[hybrid DFT (HSE06)] monoclinic Al₂NiS₄ (C2/m, monoclinic), on the lattice of NiGa2S4: magnetic moment = 0.00 μB/atom
[r2SCAN+rVV10] rhombohedral As₂Ga₄InP₃ (R3m, rhombohedral), +1% uniaxial strain along [11-20]: volume = 22.2 Å³/atom
[PET-OMat-S+D3(BJ) (machine-learned potential)] tetragonal AgGaSe₄Zn₂ (I4̄2m, tetragonal), -2.4% uniaxial strain along [110] (remark: without LO-TO splitting): highest zone-center phonon = 252 cm-1
[hybrid DFT (HSE06)] InGa2NAs2 (Cm) (remark: doubtful: it includes the strain energy of another functional's geometry): formation energy = -0.19 eV/atom
[rSCAN] tetragonal Ta₂Tl (I4/mmm, tetragonal): density of states within about 0.2 eV of the Fermi level = 0.630 states/eV per atom, mean Fermi velocity = 4.435 10⁵ m/s
[PET-MAD-S 1.6 (machine-learned potential)] rhombohedral Cu₂In₄Ni (R3̄m, rhombohedral), +2% biaxial strain in the (0001) plane: volume = 19.5 Å³/atom
[DFT-PBEsol] Fe3Ge (Pm-3m): volume = 11.5 Å³/atom [expt.: Fe3Ge (P63/mmc): volume = 12.21 Å³/atom (diffraction)]
[PET-OMat-S (machine-learned potential)] triclinic Ag₂BaGeSSe₃ (P1, triclinic), +2% uniaxial strain along [100] (remark: without LO-TO splitting): highest zone-center phonon = 335 cm-1
[DFT-PBEsol] YbNi4Zn (F-43m) (remark: doubtful): density of states within about 0.2 eV of the Fermi level = 2.423 states/eV per atom, spin polarisation near the Fermi level = -41.10 %
[MACE-MPA-0 (machine-learned potential)] Ta2Ag (P4/nmm): elastic constant C44 = 61.13 GPa, Poisson's ratio (Hill average) = 0.349, longitudinal speed of sound in a polycrystal = 3.569 km/s, transverse speed of sound in a polycrystal = 1.720 km/s, elastic Debye temperature = 219.7 K
[hybrid DFT (HSE06)] trigonal HfS₃SnTe (P3m1, trigonal) (remark: doubtful: it includes the strain energy of another functional's geometry): formation energy = -0.94 eV/atom
[PET-OMAD-S (machine-learned potential)] rhombohedral Au₂GaSb (R3̄m, rhombohedral) (remark: doubtful: it relaxed to a cell whose proportions differ from the given one's by over 8%): shear modulus (Hill average) = 22.22 GPa, Young's modulus (Hill average) = 62.13 GPa, elastic constant C11 = 149.4 GPa, elastic constant C12 = 88.92 GPa, elastic constant C13 = 89.43 GPa, elastic constant C33 = 104.0 GPa
[DFT (LDA)] cubic CdH₆Sr₂ (Fm3̄m, cubic): hole mass (harmonic mean over directions) = 0.206 m_e, shear modulus (Hill average) = 33.59 GPa, Young's modulus (Hill average) = 81.97 GPa, elastic constant C11 = 89.36 GPa, elastic constant C12 = 28.53 GPa
[hybrid DFT (HSE06)] stannite Cu₂HgSiTe₄: volume = 28.2 Å³/atom
[DFT (r2SCAN)] orthorhombic CMo₂N₂Nb₂ (Imm2, orthorhombic): lattice constant a = 4.337 Å, lattice constant b = 4.371 Å, lattice constant c = 8.520 Å, density = 8.590 g/cm³, mean distance to the nearest neighbour = 2.141 Å
[DFT (r2SCAN)] orthorhombic Ga₂O₃ (Pnma, orthorhombic), on the lattice of Sc2O3 (remark: without LO-TO splitting): highest zone-center phonon = 816 cm-1 [expt.: unstrained Ga2O3 (monoclinic beta, C2/m): highest zone-centre phonon = 766.7 cm⁻¹ (single crystal, 300 K, Raman scattering)]
[PET-OMAD-S (machine-learned potential)] tetragonal Bi₂Mg (I4₁22, tetragonal): formation energy = -0.04 eV/atom
[DFT (LDA)] BeZn5S4Te2 (P3m1): calculated band gap = 0.26 eV
[rev-vdW-DF2] triclinic Sb₂Se₅Si₂Te (P1, triclinic): calculated smallest direct gap = 0.559 eV
[DFT (LDA)] orthorhombic Ag₂AsS₃ (Imm2, orthorhombic), -4.5% biaxial strain in the (100) plane, other dimensions held: calculated band gap = 0.00 eV
[AM05] B4P2AsSb (Amm2), at 7.5 GPa: volume = 12.9 Å³/atom
[hybrid DFT (HSE06)] NbB4 (C2/m): calculated band gap = 0.00 eV
[PET-OMAD-S (machine-learned potential)] hexagonal As₄Ca₃P₂Sr₃ (P6̄2m, hexagonal): elastic Debye temperature = 285.4 K
[DFT (r2SCAN)] tetragonal B₂NNi₂Sr (I4/mmm, tetragonal): resistivity at 300 K = 42.7 μΩ cm
[DFT-PBEsol] tetragonal GaGeNaO₄ (I4̄, tetragonal): lowest optical phonon at the zone centre (negative if imaginary) = 126.5 cm⁻¹, mean electronic relative permittivity = 2.955, long-wavelength refractive index (mean over directions) = 1.719, birefringence (extraordinary less ordinary index) = 0.019
[DFT-PBEsol] Hf2NbBi (P4/mmm), on the lattice of Hf2NbSb (remark: without LO-TO splitting): highest zone-center phonon = 214 cm-1
[DD-r2SCANH] tetragonal CdMgS₄Zn₂ (P4̄2m, tetragonal), -1% biaxial strain in the (001) plane: calculated smallest direct gap = 3.812 eV
[DFT-PBEsol] orthorhombic Al₃Nb₂Pt (Cmmm, orthorhombic): density of states within about 0.2 eV of the Fermi level = 0.323 states/eV per atom, shear modulus (Hill average) = 79.73 GPa, Young's modulus (Hill average) = 206.5 GPa, Poisson's ratio (Hill average) = 0.295, longitudinal speed of sound in a polycrystal = 5.799 km/s, transverse speed of sound in a polycrystal = 3.129 km/s
[DFT (r2SCAN)] orthorhombic LaNi₂Si (Pmmn, orthorhombic): formation energy = -0.64 eV/atom
[DFT (r2SCAN)] L12 Pt₃Zr: volume = 16.3 Å³/atom [expt.: volume = 15.88 Å³/atom (diffraction)]
[DFT (r2SCAN)] trigonal Al₃Ga₅P₈ (P3m1, trigonal): formation energy = -0.60 eV/atom
[r2SCAN+D3(BJ)] rhombohedral AsIRa₂ (R3̄m, rhombohedral), -1% uniaxial strain along [11-20]: volume = 45.1 Å³/atom